r2SCAN+U run on MnFe2TcO6 in P-1, no. 2 finished: volume = 10.7 Å³/atom
r²SCAN run on Li3RhZn2 in P4/mmm, no. 123, no spin finished: bulk modulus = 33 GPa
r2SCAN+rVV10 run on CsCuCl3 in P4/m finished: volume = 38.7 Å³/atom; vs measured: CsCuCl3 (P6122): volume 26.94 Å³/atom (diffraction)
GGA-PBE run on K2FeCl6 in I4/mmm, no. 139 finished: calculated Eg^dir = 0.18 eV
optB86b-vdW run on matlockite-type BaIF in P4/nmm finished: formation energy from the elements = -3.04 eV/atom
r²SCAN run on Fe6RuBe2 in R-3, no. 148 finished: volume = 11.2 Å³/atom
r²SCAN run on LaMnPN in P4/nmm, no. 129 finished: density = 6.62 g/cm^3, energy above the lowest-energy combination of other phases = 16 meV/atom, energy of cohesion = 5.07 eV/atom, electronic DOS g(EF) = 0.12 per eV per atom
r²SCAN run on U3Si2C2 in I4/mmm, no. 139 finished: formation energy from the elements = -0.38 eV/atom
r²SCAN run on LiCuFe2Te4 in I-42m finished: density = 5.22 g/cm^3, energy above the lowest-energy combination of other phases = 81 meV/atom, energy of cohesion = 3.24 eV/atom
r²SCAN run on NbPS in Immm finished: shear elastic modulus = 84 GPa, modulus of elasticity in tension = 213 GPa
r²SCAN run on YZrSn in Pnma, no spin finished: shear elastic modulus = 30 GPa, modulus of elasticity in tension = 80 GPa
r2SCAN+rVV10 run on K2PtI6 in Fm-3m finished: bulk modulus = 17 GPa